Simulation summary

Li7CuMg48Sc8O64 (space group I4/mmm, No. 139)
functional: r2SCAN
formation energy: -3.01 eV atom⁻¹

Fe5Ni3 (space group Cmmm, No. 65)
functional: r2SCAN
formation energy: -0.04 eV atom⁻¹

hexagonal C40 TiSi2
functional: r2SCAN
formation energy: -0.50 eV atom⁻¹
experimental value: TiSi2 (orthorhombic, Fddd): formation enthalpy -42.9 kcal/mol

Sr4Al6O12Se (space group I-43m, No. 217)
functional: r2SCAN
formation energy: -3.24 eV atom⁻¹

2H-MoTe2
functional: r2SCAN+rVV10
formation energy: -0.31 eV atom⁻¹
experimental value: MoTe2 (P21/m): formation enthalpy -84 kJ/mol (powder, 298.15 K, quoted from O'Hare and Hope)

CdZn4Te4S (space group I-4)
functional: r2SCAN
formation energy: -0.61 eV atom⁻¹

MgAl2O4 spinel (space group Fd-3m, No. 227)
functional: LDA
formation energy: -3.35 eV atom⁻¹
experimental value: formation enthalpy -2288 kJ/mol (spinel, 298 K)

Ni2Ga (space group P63/mmc)
functional: r2SCAN
formation energy: -0.30 eV atom⁻¹

LiZr63 (space group Im-3m, No. 229)
functional: r2SCAN
formation energy: 0.11 eV atom⁻¹

Ti6NbRh5 (space group Immm)
functional: r2SCAN
formation energy: -0.73 eV atom⁻¹

ZrSe5 (space group Cmcm)
functional: rev-vdW-DF2
formation energy: -0.71 eV atom⁻¹

TiP (space group Fm-3m, No. 225), spin-unpolarized
functional: r2SCAN
formation energy: -1.22 eV atom⁻¹
experimental value: TiP (hexagonal, P63/mmc): formation enthalpy -283 kJ/mol (298 K)

(NO2)8Pd(AsF6)7F6 (space group P-1, No. 2)
functional: r2SCAN+rVV10
formation energy: -1.61 eV atom⁻¹

Ba2Zr3MoF20 (space group P1, No. 1)
functional: r2SCAN
formation energy: -3.85 eV atom⁻¹

X1-La2SiO5
functional: r2SCAN
formation energy: -3.60 eV atom⁻¹

Cu2BeGeSe4 (space group I-4, No. 82)
functional: r2SCAN+rVV10
formation energy: -0.45 eV atom⁻¹

Hf5ZrN3 (space group C2/m, No. 12)
functional: r2SCAN
formation energy: -1.35 eV atom⁻¹

Bi4InTe7 (space group P-3m1, No. 164)
functional: PBEsol
formation energy: -0.22 eV atom⁻¹

La2AuSb4 (space group P-4m2, No. 115)
functional: r2SCAN+rVV10
formation energy: -0.94 eV atom⁻¹

YSbSe3 (space group Pnma)
functional: r2SCAN
formation energy: -1.17 eV atom⁻¹

NaCaYCdF8 (space group I-4m2, No. 119)
functional: r2SCAN
formation energy: -3.68 eV atom⁻¹

NaFe2As2 (space group I4/mmm, No. 139)
functional: r2SCAN
formation energy: -0.30 eV atom⁻¹

Y10C3Bi4 (space group I4/mmm)
functional: r2SCAN
formation energy: -0.74 eV atom⁻¹

Mg2SiO4 (space group Fd-3m)
functional: HSE06
formation energy: -2.87 eV atom⁻¹
experimental value: formation enthalpy -2133.2 kJ/mol (γ (spinel), 298 K, assessed from calorimetry and phase equilibria)